In4IrCa [Pmma] by r2SCAN meta-GGA → incompressibility 73 GPa
Co4Zn2N [Cmmm] by r2SCAN meta-GGA → incompressibility 187 GPa
WNbO5 [C2/m] by r2SCAN+U → incompressibility 166 GPa
Y2Ce2O7 [Fd-3m] by r2SCAN+rVV10 → incompressibility 172 GPa
Dy5MoB6O18 [P-3] by r2SCAN meta-GGA → incompressibility 160 GPa
Zr15Ge6C10 [P-3m1] by r2SCAN meta-GGA → incompressibility 167 GPa
ErRu3Si2 [Imma] by r2SCAN meta-GGA → incompressibility 194 GPa
VKRb2Se3S [Pnma] by r2SCAN+rVV10 → incompressibility 20 GPa
alpha-AlLiO2 by r2SCAN+rVV10 → incompressibility 159 GPa
CaTh(PO4)2 [Pc] by r2SCAN meta-GGA → incompressibility 112 GPa
ZnBeAsI [Pna21] by r2SCAN+rVV10 → incompressibility 34 GPa
Mo8IrSc7O32 [C2/m] by r2SCAN meta-GGA → incompressibility 222 GPa
AlCaLiN2 [Pmc21] by r2SCAN meta-GGA → incompressibility 112 GPa
CaLa2Gd2MgSi2O12 [I41/acd] by r2SCAN meta-GGA → incompressibility 125 GPa
ZrMgLu2S6 [C2/m] by r2SCAN meta-GGA → incompressibility 52 GPa
Ni18Ge7Si2 [R3m] by r2SCAN meta-GGA → incompressibility 149 GPa
TaCs2F7 [P1] by r2SCAN meta-GGA → incompressibility 13 GPa
Fe2Zn4O7 [C2/m] by r2SCAN+U → incompressibility 39 GPa
Sb2O11S2 [R32] by r2SCAN+rVV10 → incompressibility 48 GPa
CrFe2Pt4 [C2/m] by r2SCAN meta-GGA → incompressibility 215 GPa
Al3Li4Sb2Te2I3 [I-4m2] by r2SCAN+rVV10 → incompressibility 29 GPa
Ru2Zr8N5 [P4/nmm] by r2SCAN meta-GGA → incompressibility 219 GPa
HfTiCN [R-3m] by DFT (PBEsol) → incompressibility 266 GPa
NbO5As [P4/n] by r2SCAN+D4 → incompressibility 63 GPa
MgS [Pnma] by r2SCAN meta-GGA → incompressibility 48 GPa [measured: MgS (Fm-3m): bulk modulus 78.9 GPa (powder, high-pressure equation of state)]
ZnLa4O4TeSe2 [I-4m2] by r2SCAN meta-GGA → incompressibility 72 GPa
Mg4CdTe5 [P3m1] by r2SCAN+rVV10 → incompressibility 39 GPa
GdAsO3 [Pnma] by r2SCAN meta-GGA → incompressibility 107 GPa
Zr2MgCaN4 [R3m] by r2SCAN meta-GGA → incompressibility 170 GPa
Cr3RbO5 [P21/m] by r2SCAN meta-GGA → incompressibility 121 GPa
Bi15Y16Te17 [P-42m] by r2SCAN+rVV10 → incompressibility 63 GPa
Pd13Mg3Si2 [P4/mmm] by r2SCAN meta-GGA → incompressibility 151 GPa